Simulation summary

Crystal	Space group	Case	Method	Remark	Result	lab value
LuPO4	I41/a	(001) surface, 11.0 Å film	WC	doubtful: it includes the strain energy of another functional's geometry	surface energy per unit area 0.93 J m⁻²	-
intermetallic PtAgBi2	P-3m1	(10-10) surface plane, 11.5 Å slab	DFT (PBEsol)	-	workfunction 4.13 eV	-
ordered CrTa0.5Nb0.5C2	R-3m	zirconium substitutional on niobium (ZrNb), 1 in every 4 substituted	DFT (PBEsol)	-	N(E) within ~0.4 eV of EF 0.599 states/eV per atom; spin polarization near the Fermi level 37.00 %; maximum spin magnetic moment on a single atom 1.530 μB	-
Be1 C1 N2	I-42d	antimony substitutional on beryllium (SbBe), 1 in every 12 substituted	TM	doubtful: it includes the strain energy of another functional's geometry	substitution energy E_sub 5.34 eV	-
AlB2-type zirconium boride	-	phosphorus substitutional on boron (PB), 1 in every 16 substituted	MS1	-	N(E) within ~0.4 eV of EF 0.195 states/eV per atom	-
Cu2GeSe3	Cmc21	(010) surface, 10.1 Å film	SevenNet-l3i5 (machine-learned potential)	-	surface energy per unit area 0.22 J m⁻²	-
orthorhombic strontium hafnium oxide	Pnma	magnesium substitutional on hafnium (MgHf), 1 in every 8 substituted	DFT (r2SCAN)	-	calculated largest gap near EF 4.731 eV; calculated ε(lowest unoccupied) − ε(highest occupied) 0.000 eV	SrHfO3 (Pnma): band gap = 6.1 eV (film, spectroscopic ellipsometry)
intermetallic Ba2Pt3PdZn4	P-4m2	-	DFT (PBEsol)	-	N(E) within ~0.4 eV of EF 0.343 states/eV per atom	-
TiFeP	Pnma	(001) surface, 13.4 Å film	DFT (r2SCAN)	doubtful	calculated band gap Eg 0.00 eV	-
CsRbAs3	Fmmm	-	r²SCAN+D4	-	formation energy per atom -0.54 eV per atom	-
intermetallic SrCa2Mg2Ga2	R-3m	(11-20) surface plane, 9.7 Å slab	BEEF-vdW	-	N(E) within ~0.2 eV of EF 0.612 states/eV per atom	-
calcium platinum phosphide (CaPt3P)	C2/m	neutral platinum vacancy defect (VPt) (12-fold site), 30-atom supercell	MS-PBEl	-	N(E) within ~0.4 eV of EF 0.356 states/eV per atom	-